CaSnTi2O6 (calcium tin titanium oxide) in Amm2 by r2SCAN → mh* (harmonic average over directions) 1.272 m0, Hill shear modulus 52.65 GPa, polycrystalline Young's modulus (Hill) 133.4 GPa, Poisson's ratio νH in the Hill approximation 0.267, aggregate compressional wave velocity VP 6.046 km s⁻¹
Ba2CdTe2F2 in P-4m2 by PBEsol+D3 → lowest ω_opt(Γ) (< 0 if imaginary) 46.33 cm⁻¹
wurtzite boron monoarsenide by PBEsol → average volume per atom 13.5 Å³/atom; vs experiment: BAs (F-43m): volume 13.63 Å³/atom (diffraction)
SrCdO2 (strontium cadmium oxide) in Pnma by r2SCAN (remark: without LO-TO splitting) → highest phonon wavenumber at q = 0 (without LO–TO splitting) 542 cm⁻¹
rocksalt burnt lime, +5.4% shear strain between [110] and [001] by r2SCAN → lowest ω_opt(Γ) (< 0 if imaginary) 278.9 cm⁻¹, average ε∞ 3.530, directionally averaged long-wavelength refractive index 1.879; vs experiment: unstrained CaO (Fm-3m): electronic permittivity 3.27, refractive index 1.837 (single crystal, at 589 nm, 298 K)
ordered In0.25Al0.75P0.5As0.5 in R3m, at 4 GPa by GFN1-xTB (tight binding) → average volume per atom 21.5 Å³/atom
Lu2Zn2AsSbO2 in P4mm by PET-MAD-S 1.6 (machine-learned potential) (remark: without LO-TO splitting) → highest phonon wavenumber at q = 0 (without LO–TO splitting) 521 cm⁻¹
NiAgAl intermetallic in Cmcm, on the lattice of NiCuAl by HSE06 → density of states within about 0.2 eV of the Fermi energy 0.192 states/eV per atom
WInAl2 intermetallic in I4/mmm by HSE06 → lowest ω_opt(Γ) (< 0 if imaginary) 87.72 cm⁻¹
Al2GaBP4 in R3m, on the lattice of GaAl2BAs4 by PET-OMat-S (machine-learned potential) (remark: without LO-TO splitting) → highest phonon wavenumber at q = 0 (without LO–TO splitting) 645 cm⁻¹
BaLaV2O5 (barium lanthanum vanadium oxide) in P4/mmm by r2SCAN+D3(BJ)-ATM → density of states within about 0.2 eV of the Fermi energy 0.634 states/eV per atom, near-EF spin polarization 84.84 %, largest atomic spin magnetic moment 1.638 μB
Pt4Ag intermetallic in I4/m by r2SCAN → density of states within about 0.2 eV of the Fermi energy 1.078 states/eV per atom
Y2SbO2 in I4/mmm by LDA → ΔHf -3.01 eV atom⁻¹
iron orthotantalate in I-4m2 by r2SCAN+rVV10 → magnetic moment per atom 0.00 μ_B/atom
Sr2RuGaN in P4/mmm by PBEsol+DMFT → largest persistent d-electron local moment in the paramagnet 0.106 μB, maximum instantaneous local moment of a d shell 1.508 μB, quasi-particle mass in units of the bare band mass 1.081
TaMo8 intermetallic in I4/mmm by r2SCAN → average volume per atom 15.9 Å³/atom